Calculated properties

MACE-MPA-0 (machine-learned potential) predicts that tetragonal LiCd2GaTe4 (I-4) has a mean atomic volume of 33.5 Å^3/atom.

PET-OMat-S (machine-learned potential) predicts that monoclinic Pt2CoNiAl6 (Pm) (biaxially strained by +4.5% in the (001) plane) has a mean atomic volume of 15.9 Å^3/atom.

PET-OMat-S (machine-learned potential) predicts that tetragonal BaPt2P (I41/amd) (biaxially strained by +4.5% in the (110) plane) has a mean atomic volume of 27.6 Å^3/atom.

DFT-HSE06 predicts that orthorhombic B4BiAsSb2 (Amm2) (biaxially strained by -0.8% in the (001) plane) has a mean atomic volume of 17.1 Å^3/atom.

DFT-r2SCAN gives stannite-type Cu2HgGeS4 (-1% [100] uniaxial strain) a mean atomic volume of 19.9 Å^3/atom. Measurements on unstrained Cu2HgGeS4 (I-42m) find a volume of 19.84 Å³/atom (diffraction).

DFT-r2SCAN gives orthorhombic Mo3Pt5 (Pmm2) a mean atomic volume of 15.3 Å^3/atom.

DFT-r2SCAN gives In2GaAl2BAs6 (P1) (P1 order with 60% unlike pairs) a mean atomic volume of 22.8 Å^3/atom.

DFT-PBEsol predicts that CoPd2Sb8 (P-1) has a mean atomic volume of 22.9 Å^3/atom.

GFN1-xTB (tight binding) predicts that tetragonal TiNbV2N4 (P4/mmm) has a mean atomic volume of 8.0 Å^3/atom.

BLYP gives tetragonal CdGeP2 (cadmium germanium phosphide) (P-4m2) a mean atomic volume of 25.1 Å^3/atom. In the lab, CdGeP2 (I-42d) shows a volume of 22.15 Å³/atom (diffraction).

DFT-r2SCAN predicts that orthorhombic NiRuAl3 (Cmcm) has a mean atomic volume of 13.1 Å^3/atom.

DFT-PBEsol predicts that SrAlGeH (P3m1) has a mean atomic volume of 18.8 Å^3/atom.

DFT-r2SCAN predicts that Heusler NbCo2Al has a mean atomic volume of 13.0 Å^3/atom.

DFT-PBEsol gives tetragonal BaMn2As2 (barium manganese arsenide) (I4/mmm) (biaxially strained by -2% in the (100) plane) a mean atomic volume of 20.3 Å^3/atom.

HISS predicts that rhombohedral BaCu2Si (R3m) has a mean atomic volume of 22.1 Å^3/atom.

EAM (force field) predicts that tetragonal Pt2Ag3 (I4/mmm) has a mean atomic volume of 15.7 Å^3/atom.

DFT-r2SCAN predicts that hexagonal CuZnAs (P63mc) (biaxially strained by -4.5% in the (11-20) plane) has a mean atomic volume of 16.7 Å^3/atom.

DFT-PBEsol predicts that rhombohedral Be2Mg3Se2Te3 (R3m) (biaxially strained by +1% in the (0001) plane) has a mean atomic volume of 26.3 Å^3/atom.

DFT-PBEsol predicts that monoclinic Zr4NiIrGe2Si2 (Cm) has a mean atomic volume of 16.5 Å^3/atom.

DFT (LDA) gives Ba2MgS2Br2 (I4/mmm) (+1.2% biaxial strain in the (001) plane) a mean atomic volume of 27.9 Å^3/atom.

DFT-PBEsol gives cubic Ba2TiSnO6 (Fm-3m) (biaxially strained by -1.5% in the (001) plane) a mean atomic volume of 13.0 Å^3/atom.

DFT-r2SCAN predicts that tetragonal La2Ni4P3 (I-4m2) has a mean atomic volume of 16.3 Å^3/atom.

MACE-MPA-0 (machine-learned potential) predicts that Cu2CdGeSeS3 (P1) (P1 order with 67% unlike pairs) has a mean atomic volume of 21.3 Å^3/atom.

DFT-r2SCAN predicts that rhombohedral AgCu2Bi4 (R-3m) (at p = 1.5 GPa) has a mean atomic volume of 24.1 Å^3/atom.